VN (P63mc), +1.5% biaxial strain in the (0001) plane by GGA-PBE → calculated band gap E_g 0.00 eV; vs experiment: unstrained VN (NaCl type, Fm-3m): band gap 0 eV (a metal, no gap)
TiGeO4 (Cmmm) by GW (G₀W₀@PBE) → calculated band gap E_g 2.74 eV
ordered Hf0.5Zr0.5S2 (P-3m1, No. 164) by HSE06@PBE → calculated band gap E_g 1.66 eV
GeSb2STe3 (R3m) by HSE (remark: doubtful: the step to a band edge, which was taken from another method's bands, may not hold here) → calculated band gap E_g 0.17 eV
Al1 Cu1 O6 Ti2 (R3, No. 146) by r²SCAN → calculated band gap E_g 1.12 eV
alpha-GaN, constrained to the AlN lattice by DFT-LDA → calculated band gap E_g 2.70 eV; vs experiment: unstrained GaN (wurtzite, P63mc): band gap 3.42 eV (300 K)
In3GaTe2Se2 (P3m1) by r2SCAN+D4 → calculated band gap E_g 0.66 eV
C12 Li1 (P6/mmm, No. 191), uniaxially strained by -1.2% along [1-100] by PBE+D3(BJ) → calculated band gap E_g 0.00 eV; vs experiment: unstrained C12 Li1 (P6/mmm): band gap 0 eV (a metal, no gap)
ordered MoS1.5Se0.5 (P3m1, No. 156) by HSE06@PBE → calculated band gap E_g 1.17 eV; vs experiment: MoS1.5Se0.5 (alloy, P63/mmc): optical gap 1.79 eV (1 layer, photoluminescence)
Ta3AlC2 MAX phase, uniaxially strained by +2% along [0001] by rev-vdW-DF2 → calculated band gap E_g 0.00 eV
Ca1 H4 Pb1 (Pmn21, No. 31) by GGA-PBEsol → calculated band gap E_g 0.00 eV
spinel ZnGa2O4, uniaxially strained by +2.4% along [111] by GGA-PBE → calculated band gap E_g 2.43 eV